Computed values

[SevenNet-l3i5 (machine-learned potential)] Pt2Pd3Ni3 (Pmmm, no. 47): volume = 13.8 Å³/atom
[HSE06] Fe2Pd (P-3m1, no. 164): volume = 13.9 Å³/atom
[rVV10] SbS2H (R3m, no. 160): lowest optical phonon at the zone centre (negative if imaginary) = -173.8 cm⁻¹
[mTASK] MoSe2 (P-6m2, no. 187) (remark: doubtful): mean electron mass = 0.78 m_e; vs observed: MoSe2 (1H monolayer, P63/mmc): electron mass 0.8 m_e (monolayer, temperature dependence of Shubnikov-de Haas oscillation amplitude)
[r²SCAN+rVV10] N (P63/mmc, no. 194): mean electron mass = 1.74 m_e
[HSE06] BeCd4S5 (I-4, no. 82), (001) plane strained biaxially by +2.25%: lattice constant a = 9.136 Å, lattice constant c = 5.526 Å, density = 4.457 g/cm³, mean distance to the nearest neighbour = 2.346 Å, shortest distance from Be to its first shell of neighbours = 2.150 Å, longest distance from Be to its first shell of neighbours = 2.150 Å
[vdW-DF-cx] CaSnSb2O8 (C2/m) (remark: doubtful: the gap is so narrow that the bands may be inverted): hole mass (harmonic mean over directions) = 1.677 m_e
[WC] LiSbF6 (Fm-3m) (remark: doubtful): hole mass (harmonic mean over directions) = 3.276 m_e
[PBEsol] L12 CrPt3 (Pm-3m): volume = 14.4 Å³/atom; vs observed: volume 14.52 Å³/atom (diffraction)
[HSEsol] CaFeRhP2 (C2) (remark: doubtful: it includes the strain energy of another functional's geometry): energy relative to the I-4m2 order = -28.71 meV/atom
[PBEsol] SbAlBP3 (Imm2, no. 44): volume = 19.6 Å³/atom
[LDA] CsRbPdGe2 (P-6m2, no. 187): volume = 40.5 Å³/atom
[r²SCAN+rVV10] ordered Hf0.5Zr0.5S1.5Te0.5 (P3m1, no. 156): volume = 24.5 Å³/atom
[HSEsol] Sc2FeAl4Ga2 (I4/mmm): volume = 16.8 Å³/atom
[MACE-MPA-0 (machine-learned potential)] Mn3B (I-42m, no. 121): energy of formation = -0.34 eV/atom
[PET-OMAD-S (machine-learned potential)] Ta5Hf3 (P4/mmm): shear modulus (Hill average) = 23.00 GPa, Young's modulus (Hill average) = 65.07 GPa, elastic constant C11 = 144.5 GPa, elastic constant C12 = 117.7 GPa, elastic constant C13 = 118.1 GPa, elastic constant C33 = 148.8 GPa
[r2SCAN] YSc2AlN4 (C2/m, no. 12): mean electron mass = 0.32 m_e
[PBEsol] Lu2Bi4O9 (C2/m, no. 12): mean electron mass = 1.19 m_e
[HSE06] Sr4PdAg3 (R-3m): energy of formation = -0.32 eV/atom
[LDA] Cu3Ga2Sb (P4/mmm, no. 123): energy of formation = 0.15 eV/atom
[OFR2] SrPdSb3 (I4mm, no. 107): volume = 26.7 Å³/atom
[optB88-vdW] In2AlP2Sb (P-3m1, no. 164): density of states within about 0.2 eV of the Fermi level = 0.393 states/eV per atom
[vdW-DF-cx] VPtS2Se2 (Pm, no. 6) (remark: doubtful: it includes the strain energy of another functional's geometry): energy of formation = -0.58 eV/atom
[r2SCAN] CoAl2Sn2 (C2/m, no. 12): energy of formation = 0.04 eV/atom